Calculated properties

Formula; Symmetry; System; expt.; Functional; Result
bismuth orthoborate; R3; -; BiBO3 (P21/c): volume 13.07 Å³/atom (diffraction); HSE06; mean atomic volume 14 Å³/atom
Ag3Y2Co9O18; C2/m; temperature: 300; -; Boltzmann equation in PET-MAD, on a structure that the potential relaxed and DFT didn't; "average phonon thermal conductivity at room temperature from Boltzmann transport with an ML potential 26.03 W m⁻¹ K⁻¹; maximum directional lattice thermal conductivity κ_lat at room temperature (BTE with MLIP force constants) 38.92 W m⁻¹ K⁻¹; lowest directional lattice thermal conductivity at room temperature from the Boltzmann transport equation with a machine-learning interatomic potential 9.27 W m⁻¹ K⁻¹; max/min LTC anisotropy at room temperature (MLIP-BTE) 4.20; κL,avg (300 K, isotopically pure, BTE, MLIP) 26.23 W m⁻¹ K⁻¹; avg. phonon linewidth/frequency (300 K, BTE, ML potential) 0.6 %"
LiNbRhIn; F-43m; -; -; r2SCAN; total magnetic moment per atom 0.0 Bohr magnetons per atom
lead carbodiimide; C2/m; -; -; r2SCAN+rVV10, averaged at 300 K; average effective mass of holes 0.91 m_e